Calculated properties

| Compound | Symmetry | Functional | Remark | Formation enthalpy [eV per atom] | experiment |
|---|---|---|---|---|---|
| Ga5Sb3S | #193 | PBEsol | - | 0.00 | - |
| Hg2MgZnSe4 | #39 | r2SCAN | - | -0.69 | - |
| CsKS | #62 | PET-OMat-S+D3(BJ) (machine-learned potential) | - | -1.18 | - |
| Cs2SeCl2Br4 | #139 | PET-OMat-S+D3(BJ) (machine-learned potential) | - | -1.34 | - |
| CrCd3 | #221 | LDA | not the ground state; doubtful: it includes the strain energy of another functional's geometry | 0.40 | - |
| RaSnCl6 | R-3 | r2SCAN | - | -1.79 | - |
| NbMoAgAl5 | #25 | HSE06 | - | -0.31 | - |
| Hg4SSeTe2 | #40 | r2SCAN | doubtful | -0.19 | - |
| CsHg2InTe4 | #23 | PET-OMat-S (machine-learned potential) | - | -0.45 | - |
| Ni2AuAgIn2 | #38 | PBEsol | - | -0.09 | - |
| SrPtI6 | #166 | r²SCAN+D3(BJ) | - | -1.04 | - |
| fluorite-type PtAl2 | Fm-3m | SCAN+rVV10 | - | -1.16 | formation enthalpy -252 kJ/mol, or -0.8706 eV/atom (quoted from the de Boer and Pretorius compilations) |
| Ti2IrPtNi2Ga2 | P-4m2 | r2SCAN | - | -0.69 | - |
| WPt2Al4 | R-3m | vdW-DF2 | doubtful: it includes the strain energy of another functional's geometry | -0.57 | - |
| Pt3Ni3Ge4 | #8 | r2SCAN | - | -0.36 | - |
| NaScAsH | P63mc | PBEsol | - | -0.56 | - |
| Mo3Te4 | R-3 | r2SCAN | - | -0.30 | - |
| In5As4Sb | #166 | HSE06 | doubtful: it includes the strain energy of another functional's geometry | -0.08 | - |
| BaBiCuS3 | #63 | vdW-DF | doubtful: it includes the strain energy of another functional's geometry | -1.09 | - |
| Sc8TeSe3 | I4mm | PBEsol | - | -0.97 | - |
| IrSi (iridium monosilicide) | #59 | LAK | doubtful: it includes the strain energy of another functional's geometry | -0.56 | IrSi (Pnma): formation enthalpy -128 kJ/mol (298 K) |
| YTlSeTe | #187 | r2SCAN | - | -1.43 | - |
| Mo6SnGa | #123 | HSE06 | - | 0.20 | - |
| RbBiSTe | #160 | optPBE-vdW | - | -0.79 | - |
| BaSrScHfO6 | #216 | AM05 | doubtful: it includes the strain energy of another functional's geometry | -3.27 | - |
| PdCoNi2Ge2 | #187 | HSE06 | - | -0.10 | - |
| Ba2Ag2Pd2Sb3 | I-4m2 | PBEsol | - | -0.62 | - |
| Cd3Be2Se4Te | #160 | r2SCAN | - | -0.61 | - |
| Pt2Si3 | #116 | PET-OMat-S (machine-learned potential) | - | -0.22 | - |
| Sn8Si7C | R3m | MACE-MPA-0 (machine-learned potential) | - | 0.29 | - |
| Ni2BiCuIn8 | #89 | rVV10 | doubtful: it includes the strain energy of another functional's geometry | 0.05 | - |
| TiAl2Pt | #123 | PET-OMat-S (machine-learned potential) | - | -0.78 | - |